At the MACE-MPA-0 (machine-learned potential) level, BaLaZr2O5 (space group P4/mmm) (remark: without LO-TO splitting) shows a highest-frequency Γ mode without LO–TO splitting of 501 cm⁻¹. At the GGA-PBEsol level, CuBC4N4 (space group P-43m) (-1.2% (111) biaxial strain) (remark: without LO-TO splitting) shows a highest-frequency Γ mode without LO–TO splitting of 2272 cm⁻¹. According to HSE, PtAg3 (space group C2/m) (remark: without LO-TO splitting) has a highest-frequency Γ mode without LO–TO splitting of 174 cm⁻¹. According to r²SCAN, In5AlSb6 (space group P-4m2) (remark: without LO-TO splitting) has a highest-frequency Γ mode without LO–TO splitting of 305 cm⁻¹. At the SevenNet-l3i5 (machine-learned potential) level, Ni5AuSn6 (space group R-3) (-1.5% (0001) biaxial strain) (remark: without LO-TO splitting) shows a highest-frequency Γ mode without LO–TO splitting of 230 cm⁻¹. According to PET-OMAD-S (machine-learned potential), Au2AgSn2 (space group P-3m1) (remark: without LO-TO splitting) has a highest-frequency Γ mode without LO–TO splitting of 149 cm⁻¹. At the HSE level, CoMoF6 (space group R-3) (remark: not the ground state; without LO-TO splitting) shows a highest-frequency Γ mode without LO–TO splitting of 660 cm⁻¹. According to GGA-PBEsol, MoIr3 (space group P63/mmc) (-1.2% (11-20) biaxial strain) (remark: without LO-TO splitting) has a highest-frequency Γ mode without LO–TO splitting of 240 cm⁻¹. At the r2SCAN+D3(BJ) level, Hf4S5Te3 (space group Pm) (+1.6% strain applied along the [100] axis) (remark: without LO-TO splitting) shows a highest-frequency Γ mode without LO–TO splitting of 315 cm⁻¹. At the r²SCAN level, Sr3PbTe4 (space group Pmmm) (remark: without LO-TO splitting) shows a highest-frequency Γ mode without LO–TO splitting of 134 cm⁻¹. At the AM05 level, Sc2N (space group P-3m1) (remark: without LO-TO splitting) shows a highest-frequency Γ mode without LO–TO splitting of 469 cm⁻¹. According to MACE-MPA-0 (machine-learned potential), ScZrAg4Ga2 (space group P-6m2) (remark: without LO-TO splitting) has a highest-frequency Γ mode without LO–TO splitting of 201 cm⁻¹. At the PET-OMAD-S (machine-learned potential) level, In2SnSe4 (space group C2/m) (remark: without LO-TO splitting) shows a highest-frequency Γ mode without LO–TO splitting of 186 cm⁻¹. At the GGA-PBEsol level, SrCdO2 (space group Pnma) (remark: without LO-TO splitting) shows a highest-frequency Γ mode without LO–TO splitting of 527 cm⁻¹. According to SevenNet-l3i5+D3(BJ) (machine-learned potential), SiCl4 (space group I-42m) (remark: without LO-TO splitting) has a highest-frequency Γ mode without LO–TO splitting of 560 cm⁻¹. At the GGA-PBEsol level, CsK4H5 (space group C2/m) (remark: without LO-TO splitting) shows a highest-frequency Γ mode without LO–TO splitting of 752 cm⁻¹. At the r2SCAN+D3(BJ) level, irarsite (IrAsS) (space group P213) (remark: without LO-TO splitting) shows a highest-frequency Γ mode without LO–TO splitting of 400 cm⁻¹. At the rVV10 level, CdSn3O4 (space group Amm2) (remark: without LO-TO splitting) shows a highest-frequency Γ mode without LO–TO splitting of 468 cm⁻¹. According to r²SCAN, NbRuIrCo (space group Pmmm) (remark: without LO-TO splitting) has a highest-frequency Γ mode without LO–TO splitting of 207 cm⁻¹. At the GGA-PBEsol level, MgCd2Zn4O7 (space group Cm) (+0.5% biaxial strain in the (001) plane) (remark: without LO-TO splitting) shows a highest-frequency Γ mode without LO–TO splitting of 529 cm⁻¹. At the PET-OMat-S (machine-learned potential) level, GaAlNAs (space group R3m) (remark: without LO-TO splitting) shows a highest-frequency Γ mode without LO–TO splitting of 647 cm⁻¹. At the GGA-PBEsol level, TaVIr6Al4 (space group I4/mmm) (+2.4% strain applied along the [001] axis) (remark: without LO-TO splitting) shows a highest-frequency Γ mode without LO–TO splitting of 389 cm⁻¹. At the MACE-MPA-0 (machine-learned potential) level, η-AuSn4 (space group Ccce) (remark: without LO-TO splitting) shows a highest-frequency Γ mode without LO–TO splitting of 122 cm⁻¹. According to r²SCAN, wurtzite InN (-0.8% strain applied along the [11-20] axis) (remark: without LO-TO splitting) has a highest-frequency Γ mode without LO–TO splitting of 576 cm⁻¹. Experimentally, InN (F-43m) has a highest zone-centre phonon of 457 cm⁻¹ (film, Raman scattering).